DFT results

Compound & Symmetry & System & Method & Remark & Result & experiment \\
\hline
α-silver gallium oxide & R-3m, No. 166 & - & BLYP & - & theoretical band gap 0.52 eV & optical gap 2.4 eV (powder, optical onset) \\
lead monoxide & P4/nmm, No. 129 & - & revPBE+D3 & - & energy of formation -1.05 eV/atom & formation enthalpy -219 kJ/mol (litharge, 298 K) \\
Heusler Mn2VAl & Fm-3m & - & revTPSS & - & net moment 0.50 μB/atom & saturation moment per atom 0.485 μB (L21, 5 K) \\
aluminum tribromide & P21/c, No. 14 & - & PBE & it relaxed far from the starting structure & lattice constant a 7.799 Å; lattice constant b 10.102 Å; lattice constant c 9.664 Å; cell angle β 96.46 degrees & - \\
cerium hexaboride & Pm-3m, No. 221 & - & vdW-DF2 & - & longitudinal speed of sound 8.32 km/s; transverse speed of sound 5.15 km/s; Debye temperature 760 K & Debye temperature 390 K \\
rocksalt samarium monotelluride & - & 4f electrons in the valence & r2SCAN0 & - & spin moment of Sm 5.95 μB & - \\
tetraindium triselenide & Pnnm, No. 58 & - & r2SCAN+D4 & - & lattice constant a 12.415 Å; lattice constant b 15.744 Å; lattice constant c 4.091 Å & a = 15.297, b = 12.308, c = 4.081 Å (orthorhombic layered, X-ray diffraction, on the paper's own axes) \\
tungsten oxide tetrafluoride & P-1, No. 2 & - & r2SCAN & - & lattice constant a 5.099 Å; lattice constant b 8.695 Å; lattice constant c 8.724 Å; cell angle α 112.29 degrees; cell angle β 93.61 degrees; cell angle γ 93.71 degrees & - \\
1T-titanium(IV) sulfide & - & - & HSE06 & - & theoretical band gap 0.72 eV & band gap 0.2 eV (approximate, degenerate semiconductor) \\
layered LCO & - & - & PBEsol & - & energy of formation -1.55 eV/atom & formation enthalpy -679.6 kJ/mol, or -1.761 eV/atom (powder, 300 K) \\
russellite BWO & - & - & HSE06 & - & theoretical least direct gap 3.52 eV & - \\
iridarsenite (iridium diarsenide) & - & on the r2SCAN structure & CAM-B3LYP & - & theoretical band gap 3.65 eV & optical gap 1.0 eV (arsenopyrite type, powder, 298 K, approximate value, diffuse reflectance) \\
lanthanum tritelluride & Cmcm, No. 63 & - & r2SCAN0 & - & lattice constant a 4.431 Å; lattice constant b 27.042 Å; lattice constant c 4.398 Å & a = 4.392, b = 26.245, c = 4.417 Å (powder XRD, on the paper's own axes) \\
titanium oxybromide & Pmmn, No. 59 & - & BEEF-vdW & - & net moment 0.33 μB/atom & - \\
alpha-germanium monotelluride & R3m, No. 160 & - & LDA & - & energy of formation -0.09 eV/atom & formation enthalpy -7.8 kcal/mol (298 K) \\
B6BrK3O10 & R3m, No. 160 & - & r2SCAN+D4 & - & volume 12.9 Å³/atom & volume 13.08 Å³/atom (293 K, diffraction) \\
GaZr2 & I4/mcm, No. 140 & - & r2SCAN+D3 & - & net moment 0.00 μB/atom & - \\
marcasite-type OsP2 & Pnnm & on the r2SCAN structure & G0W0 and the Wannier-Mott model, for the lowest exciton, which may be dark or indirect & estimated for the indirect exciton, with the direct one at 1.49 eV, and with the binding by the Wannier–Mott model & theoretical optical gap 1.16 eV & band gap 1.2 eV (C18) \\
LiH & Fm-3m & - & LAK & without LO-TO splitting & top optical phonon 626 cm-1 & highest zone-centre phonon 590.4 cm⁻¹ (zone-centre TO phonon) \\
C14 HfMn2 & P63/mmc & - & optB88-vdW & - & spin moment of Hf 0.09 μB; spin moment of Mn 1.03 μB & - \\
Ba3ClInS4 & I4/mcm, No. 140 & - & HSE06 & - & lattice constant a 8.405 Å; lattice constant c 14.463 Å & a = 8.361, c = 14.381 Å (296 K, diffraction) \\
Cs2SO4 & Pnma & - & PBE & - & lattice constant a 8.495 Å; lattice constant b 6.344 Å; lattice constant c 11.171 Å & a = 6.26 Å (oP28, on the paper's own axes) \\
Zr5Pb3 & P63/mcm & - & BEEF-vdW & - & energy of formation -0.18 eV/atom & formation enthalpy -404.8 kJ/mol (high-temperature direct synthesis calorimetry) \\
Cs2CdGe3Se8 & P212121 & - & optB88-vdW & - & volume 31.5 Å³/atom & volume 31.10 Å³/atom (293 K, diffraction) \\
vanadium aluminum carbide MAX phase & - & - & HSE06 & - & bulk modulus 196 GPa & bulk modulus 152 GPa (sound velocities) \\
Ag5IO6 & R-3c & - & PBE & - & energy of formation -0.15 eV/atom & - \\
pyrite-type manganese ditelluride & - & - & PBE+D3 & D3 may have made this false & spin moment of Mn 2.57 μB & ordered moment 4.28 μB (for Mn, 4 K, neutron diffraction) \\
tetragonal spinel LiZnNbO4 & P4322 & - & r2SCAN+D4 & - & energy of formation -2.50 eV/atom & - \\
Heusler MnRh2Sn & - & - & PBE+D3 & - & volume 15.0 Å³/atom & volume 15.20 Å³/atom (diffraction) \\
hexagonal InSc3 & P63/mmc, No. 194 & - & optB86b-vdW & - & lattice constant a 6.351 Å; lattice constant c 5.170 Å & a = 6.421, c = 5.183 Å (diffraction) \\
I5LaO16V & P21/c, No. 14 & - & revPBE+D3 & - & net moment 0.04 μB/atom & - \\
full-Heusler Co2GaTi & - & - & PBEsol & - & energy of formation -0.56 eV/atom & formation enthalpy -217 kJ/mol (give or take 0.027, at 298 K, by direct synthesis calorimetry) \\